Within DFT (LDA), orthorhombic Sb2Se3 (Pnma) (-3% biaxial strain in the (100) plane) is found to have a computed smallest direct gap of 0.589 eV. Experiment gives unstrained Sb2Se3 (orthorhombic, Pnma) a smallest direct gap of 1.17 eV (298 K). Within HSE03, Pb3ZnSTe2Se (Pm) (-2.4% uniaxial strain along [001]) is found to have a computed smallest direct gap of 1.105 eV. ordered In₀.₅Al₀.₅P₀.₂₅As₀.₇₅ (Cm) (lattice parameters set to Ga₂Al₂PAs₃ values) was studied in hybrid DFT (HSE06), where its computed smallest direct gap equals 1.723 eV. Within r²SCAN+D3(BJ), HfZr₂S₆ (R-3) is found to have a computed smallest direct gap of 1.759 eV. Cs₂P₂SO₅ (Imm2) was studied in hybrid DFT (HSE06), where its computed smallest direct gap equals 5.554 eV. Within hybrid DFT (HSE06), ordered Mg₀.₂₅Hg₀.₂₅Zn₀.₅Se (P3m1) (lattice parameters set to MgHgZn₂S₄ values) is found to have a computed smallest direct gap of 1.762 eV. Ga₂B₂AsP₃ (Pm) (lattice parameters set to Al₂B₂AsP₃ values) was studied in r²SCAN-L, where its computed smallest direct gap equals 0.764 eV. Within RS-DDH, Tl₂HSBr (P2₁/m) is found to have a computed smallest direct gap of 2.763 eV. ordered Ga₀.₄Al₀.₆N (R3m) was studied in DFT-PBEsol, where its computed smallest direct gap equals 2.826 eV. Experiment gives Ga0.4Al0.6N (alloy, P63mc) a band gap of 5.0 eV (film, 10 K, band-edge photoluminescence peak). Within GW (G₀W₀@PBEsol), Hf2SnGeO8 (C222) is found to have a computed smallest direct gap of 4.904 eV. Within CAM-B3LYP, orthorhombic SiS₂ (Ibam) is found to have a computed smallest direct gap of 7.274 eV. CsTlIn₂I₄ (P2/m) (uniaxial [010] strain of -1%) was studied in hybrid DFT (HSE06), where its computed smallest direct gap equals 2.739 eV. Within HISS, RbBrF₂ (P6₃/mmc) is found to have a computed smallest direct gap of 5.515 eV, a hole effective mass (harmonic mean over directions) of 2.785 mₑ, an elastic tensor component C11 of 20.24 GPa, an elastic tensor component C12 of 10.43 GPa, an elastic tensor component C13 of 12.90 GPa and an elastic tensor component C33 of 26.54 GPa. Cs₂BeO₂ (I4/mmm) was studied in SCAN, where its computed smallest direct gap equals 3.370 eV. BAl4As4Sb (I-4m2) was studied in HISS, where its computed smallest direct gap equals 1.363 eV. Within hybrid DFT (HSE06), Sn3CdSSe3 (R3m) (on the lattice of Pb3CdSSe3) (remark: doubtful: a control may not isolate what it is meant to, or may not be quite as described) is found to have a computed smallest direct gap of 0.792 eV. Within HLE16, cinnabar-type CdTe is found to have a computed smallest direct gap of 0.948 eV. When CdTe (F-43m) is measured, the band gap is 1.4 eV (p-type electrode). Within HISS, Ba₂CdIn₂O₆ (C2/m) is found to have a computed smallest direct gap of 3.317 eV and a hole effective mass (harmonic mean over directions) of 1.375 mₑ. Within HSE06+D3(BJ), BiSb₃STe₅ (Pm) (uniaxial [001] strain of -1.2%) is found to have a computed smallest direct gap of 0.451 eV. Sb₂S₂Te (C2/m) was studied in HSE06+D3(BJ), where its computed smallest direct gap equals 1.293 eV. Within r²SCANh, YBiO₄ (I4₁/amd) is found to have a computed smallest direct gap of 2.280 eV. BSi₂As (I-42d) (-0.75% (001) biaxial strain) was studied in evGW0@r²SCAN, where its computed smallest direct gap equals 0.658 eV. Within HSE06+D3(BJ), Bi₃SbSe₃Te₃ (R3m) is found to have a computed smallest direct gap of 0.686 eV. Ca2AgAs (Fm-3m) was studied in PBE0 (remark: doubtful: the k-points may have missed a band edge, or a crossing of bands), where its computed smallest direct gap equals 0.699 eV.